Simulation summary

compound	space group	system	experiment	theory	calculated smallest direct gap [eV]
Ca3ZnF8	Cmmm	-3.6% biaxial strain in the (100) plane, other dimensions held	-	PBE+U	6.733
K2CdSiSe4	#82	+1.5% [110] uniaxial strain	-	HSEsol	2.845
Al2SeS	P-6m2	on the lattice of Ga2SeS	-	DFT-LDA	1.834
ordered CdS0.5Se0.5	#160	-	-	HSE	1.710
ordered Hf0.25Ti0.75O2	#21	+1.5% [100] uniaxial strain	-	HSE	3.721
YScIn2N4	#25	uniaxially strained by +1.6% along [100], zero transverse strain	-	optB88-vdW	1.093
silicon dioxide	#141	-	SiO2 (P42/mnm): optical gap 8.75 eV (single crystal, 290 K, optical absorption threshold)	GGA-PBEsol	6.743
hafnium orthosilicate	#216	-	-	PBE0@PBE	7.147
HfSiC2	P63mc	at 6 GPa	-	r²SCAN	1.340
ordered Sn0.5Si0.5O2	#113	-	-	PBE0@PBE	4.755
ordered YTa0.5Nb0.5O4	#5	-1.5% [001] uniaxial strain	-	HSE	5.476
dilithium hexafluorozirconate	#162	biaxial ε_∥ = -1%, (0001) plane	-	SCAN	7.742
CdZn2S3	#146	biaxial ε_∥ = +1%, (0001) plane	-	PBE+D3	1.532
bismuth oxysulphide	#166	-	-	PBE+D3	1.640
HfZr2O6	P-3m1	at 2 GPa	-	HSE06@PBE	5.572
InGaScAlO6	#8	-	-	GGA-PBE	3.021
Cs2LiVO4	Cmc21	+2% biaxial strain in the (001) plane	-	PBE0	6.394
ordered Hf0.5Ti0.5STe0.25Se0.75	-	two-dimensional crystal	-	HSE	0.598
ordered Rb0.5Li0.5TaO3	#225	pressure: 7.5 GPa	-	HSE06@PBE	4.064
yttrium orthotantalate	#115	-	YTaO4 (C2/c): band gap 5.0 eV (transmittance)	GW (G0W0@PBE)	4.218
ordered GeS0.5Se0.5	-	two-dimensional crystal, strained +1.2% along both in-plane axes	-	HSE06@PBE	1.873
CdZnSn2O6	R3	+3% biaxial strain in the (10-10) plane, other dimensions held	-	GGA-PBEsol	0.990
ordered Ga1.5Al0.5S3	#8	-	-	RPBE+D3	1.290
CdHg5S6	#6	biaxial ε_∥ = -2.25%, (001) plane	-	PBE0	1.213